Simulation summary

HSE06 predicts that tetragonal Tl2MnCl2Br4(101) (I4/mmm) (11.4 Å thin film) has a surface energy per unit area of 0.04 J m⁻². BLYP gives CsKLi2Cd2O4 (Cm) an average volume per atom of 18.0 Å3/atom. r2SCAN+D3(BJ)-ATM predicts that a neutral F interstitial in rhombohedral Na2ScAgF6 (R3) (relative to the pure elements, supercell of 30 atoms) (remark: doubtful: it includes the strain energy of another functional's geometry) has a ΔEf of -1.07 eV. PET-OMAD-S (machine-learned potential) predicts that orthorhombic Zr4AlN2 (Cmcm) has a heat of formation of -1.30 eV per atom. r2SCAN+rVV10 gives an In substitutional on Fe (next to 4 Fe and 4 Ga) in D03 Fe3Ga (substitution level 1/24) a density of states within about 0.4 eV of the Fermi energy of 0.667 states/eV per atom, a spin polarization ratio near the Fermi energy of -49.98 %, a total magnetization of the cell of 57.98 Bohr magnetons and a largest local spin magnetic moment μ_spin of 2.702 Bohr magnetons. r2SCAN gives tetragonal Au3Ag2(110) (P4/m) (13.5 Å thin film) a density of states within about 0.2 eV of the Fermi energy of 0.302 states/eV per atom. MACE-MPA-0 (machine-learned potential) predicts that orthorhombic YLuNi2In4 (Amm2) has a bulk modulus B of 75 GPa. HSE06 gives a neutral Cl vacancy in cubic Fr2AgInCl6 (Fm-3m) (relative to the pure elements, supercell of 40 atoms) (remark: doubtful: it includes the strain energy of another functional's geometry) a ΔEf of 2.70 eV. r2SCAN+rVV10 predicts that the (110) surface of CrCuAl (P4/nmm) (8.3 Å film) has a density of states within about 0.2 eV of the Fermi energy of 0.539 states/eV per atom. PBEsol predicts that the (11-20) surface of InGaTe (P3m1) (10.4 Å film) has an electron work function of 4.05 eV. In the lab, TbHO2 (P21/m) shows an ordered moment of 8.02 μB (for Tb, at 4.2 K, by neutron diffraction, on a powder). PBEsol predicts that monoclinic TbHO2 has a largest local spin magnetic moment μ_spin of 5.818 Bohr magnetons. WC gives the (110) surface of Ta2WMo (P4/mmm) (4.5 Å film) an electron work function of 4.34 eV. r2SCAN+SOC predicts that MgScGa (P63/mmc) has an average volume per atom of 19.2 Å3/atom. optB86b-vdW predicts that a Ti substitutional on Al in CsCl-type IrAl (substitution level 1/16) has a substitutional energy of 0.21 eV. PBEsol gives palmierite-type K2PbMo2O8 a heat of formation of -2.03 eV per atom. r2SCAN+D3(BJ) gives monoclinic ordered CaRhSn0.25Si0.5Ge0.25N (Pm) an average volume per atom of 16.4 Å3/atom. HSE06 gives As substituting for Se (next to 3 Cd and 1 Mg) in MgCd6ZnSe8 (I-4m2) (1 in 16) (remark: doubtful) a computed largest energy gap near the Fermi level of 0.714 eV, a total magnetization of the cell of 1 Bohr magnetons and a largest local spin magnetic moment μ_spin of 0.283 Bohr magnetons. HSE06 gives a neutral S vacancy in rhombohedral ordered LaTe0.75S0.25 (R-3m) (supercell of 32 atoms) a density of states within about 0.4 eV of the Fermi energy of 0.521 states/eV per atom. r2SCAN predicts that tetragonal BaMg2Au3 (P4/mmm) has a computed energy band gap of 0.00 eV. r2SCAN predicts that orthorhombic VCr5(010) (Cmmm) (12.0 Å thin film) has an electron work function of 4.87 eV. r2SCAN+D3(BJ)-ATM predicts that a neutral La vacancy in hexagonal ordered LaAs0.5Sb0.5 (P63/mmc) (relative to the pure elements, supercell of 32 atoms) has a ΔEf of 6.28 eV. r2SCAN gives monoclinic CaZr5N6 (C2/m) a shortest nearest-neighbor distance of 2.259 angstrom. PBEsol gives V2CSn MAX phase a heat of formation of -0.44 eV per atom. LDA gives monoclinic Ga2AlAs3(010) (Cc) (3.5 Å thin film) an ionization energy of 5.66 eV. Experiment gives undoped PbS (Fm-3m) a band gap of 0.41 eV (powder, diffuse reflectance). HSE06 predicts that a Tl substitutional on Pb in galena (lead sulfide) (Fm-3m) (substitution level 1/16) has a computed largest energy gap near the Fermi level of 0.232 eV and a computed E_LUMO − E_HOMO of 0.000 eV. PBEsol predicts that a Co substitutional on Al in monoclinic Mg3GaAlN4 (Cc) (substitution level 1/4) has a substitutional energy of 4.24 eV. MACE-MPA-0 (machine-learned potential) gives orthorhombic ordered Hf0.5Ti0.5S2 (Imma) a heat of formation of -1.41 eV per atom. AM05 predicts that Zn substituting for Ag in AgNi2AsO6 (R3) (1 in 4) has a computed E_LUMO − E_HOMO of 0.000 eV. HSE06 gives RuPt5Ag4Cu4 (P1) a computed energy band gap of 0.00 eV. MACE-MPA-0 (machine-learned potential) gives a neutral Sc vacancy (13-fold site) in monoclinic Sc5Pd4Ge6 (C2/m) (relative to the pure elements, supercell of 30 atoms) a ΔEf of 2.85 eV. r2SCAN predicts that a H substitutional on O in delafossite copper aluminum oxide (R-3m) (substitution level 1/14) has a computed largest energy gap near the Fermi level of 1.491 eV and a computed E_LUMO − E_HOMO of 0.132 eV. PET-OMat-S (machine-learned potential) gives orthorhombic MoAl3Cu2 (Imm2) a bulk modulus B of 132 GPa.